DFT results

## B19 WIr (Pmma, orthorhombic)
a learned potential, at 300 K with vibrations, on a structure that the potential relaxed and DFT didn't results
vibrationally corrected equilibrium volume at room temperature (machine learning interatomic potential): 14.79 Å3/atom
measured: volume = 14.78 Å³/atom (diffraction)